Simulation summary

We ran PBEsol on rhombohedral LuFe2O4 [R-3m, no. 166] (spins alternating (10-10) planes) and found that its volume is 11.8 Å3/atom. When LuFe2O4 (R-3m) is measured, the volume is 12.34 Å³/atom (diffraction).

We ran PET-OMat-S (machine-learned potential) on monoclinic RuCo2NiSi8 [Cm, no. 8] and found that its volume is 13.6 Å3/atom.

We ran PBEsol on cubic CsRbPtCl6 [F-43m, no. 216] and found that its volume is 28.2 Å3/atom.

When Ge4Se3Te [Pm] (-1% biaxial strain in the (001) plane) is calculated with vdW-DF-cx, the volume is 24.4 Å3/atom.

We ran PBE on alpha-molybdenum disilicide (+1.6% uniaxial strain along [110]) and found that its volume is 13.7 Å3/atom. When unstrained MoSi2 (I4/mmm) is measured, the volume is 13.42 Å³/atom (diffraction).

We ran PET-MAD-S 1.6 (machine-learned potential) on Mg5HgS3Te3 [P3m1] and found that its volume is 28.4 Å3/atom.

We ran PET-OMat-S (machine-learned potential) on tetragonal Hf4CN2 [I4/mmm, no. 139] and found that its volume is 13.6 Å3/atom.

We ran PBE on spinel zinc thiochromite [Fd-3m, no. 227] and found that its volume is 18.0 Å3/atom. Experimentally, it has a volume of 17.78 Å³/atom (diffraction).

When monoclinic NaCdBO3 [C2/c, no. 15] is calculated with r²SCAN, the volume is 11.8 Å3/atom.

When AlBNAs [P-6m2] is calculated with PET-OMat-S+D3(BJ) (machine-learned potential), the volume is 16.8 Å3/atom.

We ran PBEsol on orthorhombic Pb2BiTaO6 [Amm2, no. 38] (+1% biaxial strain in the (001) plane) and found that its volume is 16.7 Å3/atom.

We ran MACE-MPA-0+D3(BJ) (machine-learned potential) on triclinic In2PO5 [P-1, no. 2] (-1% biaxial strain in the (001) plane) and found that its volume is 12.7 Å3/atom. Measurements on unstrained In2PO5 (P-1) find a volume of 12.28 Å³/atom (diffraction).

We ran PET-MAD-S 1.6 (machine-learned potential) on CuS [P63mc] (at 12 GPa) and found that its volume is 15.6 Å3/atom. In experiments on CuS (P63/mmc) at ambient pressure, the volume is 17.01 Å³/atom (diffraction).

When rhombohedral Si3GeO8 [R-3, no. 148] (+1.5% biaxial strain in the (0001) plane) is calculated with CHGNet 0.3.0 (machine-learned potential), the volume is 8.0 Å3/atom.

We ran PET-OMat-S (machine-learned potential) on tetragonal Mn2PtPd5 [P4/mmm, no. 123] and found that its volume is 15.1 Å3/atom.

We ran LDA on rhombohedral InGaN2 [R3m, no. 160] and found that its volume is 13.2 Å3/atom.